Task: estimate the GW (G₀W₀@PBE) result for TiSiC$_{2}$ (space group #115).
Answer: computed direct band gap 1.189 eV

In experiments on unstrained BAs (zinc blende, F-43m), the smallest direct gap is 4.12 eV (300 K, spectroscopic ellipsometry).
Q: What does BLYP give for cubic BAs (under biaxial strain of +1.6% in the (111) plane, other dimensions fixed)?
A: The computed direct band gap is 3.126 eV.

Experiment gives CdTe (P63mc) a band gap of 1.47 eV (film, UV-Vis absorption).
Task: estimate the PBE0 result for wurtzite CdTe.
Answer: computed direct band gap 2.152 eV

Task: estimate the GLLB-SC result for niningerite (MgS) (applied [110]–[001] shear of +1.5%).
Answer: computed direct band gap 6.234 eV

As measured, BeSe (zincblende, F-43m) at ambient pressure has a smallest direct gap of 5.5 eV (direct gap at zone centre).
Task: estimate the GW (G₀W₀@PBE) result for zinc-blende BeSe (space group F-43m) (at 5 GPa).
Answer: computed direct band gap 6.162 eV

Task: estimate the HSE06@PBE result for tetragonal SiS$_{2}$ ((001)-plane biaxial strain: -1.5%).
Answer: computed direct band gap 4.003 eV

When C (diamond, Fd-3m) at ambient pressure is measured, the smallest direct gap is 7.3 eV.
Task: estimate the GGA-PBEsol result for cubic diamond (C) (under 12 GPa).
Answer: computed direct band gap 5.639 eV

Task: estimate the GW (G₀W₀@LDA) result for B$_{2}$NP (space group #115) (ε_[001] = +1.5%, uniaxial).
Answer: computed direct band gap 1.679 eV

Task: estimate the PBE0 result for marcasite FeS$_{2}$.
Answer: computed direct band gap 3.488 eV

When ZnS (P63mc) is measured, the band gap is 3.91 eV (2H, 2 K, gap at Gamma).
Q: What does GGA-PBEsol give for wurtzite ZnS (initialized in the wurtzite phase)?
A: The computed direct band gap is 2.155 eV.

Measurements on BN (hexagonal layered, P63/mmc) find a smallest direct gap of 6.36 eV (film, 300 K, photocurrent excitation spectroscopy).
Q: What does GW (G₀W₀@PBEsol) give for BN (space group #216) (under 8 GPa)?
A: The computed direct band gap is 11.19 eV.

Experimentally, unstrained KTaO3 (Pm-3m) has a smallest direct gap of 4.15 eV (295 K, spectroscopic ellipsometry).
Task: estimate the PW91 result for perovskite KTaO$_{3}$ ((001)-plane biaxial strain: +1%).
Answer: computed direct band gap 2.705 eV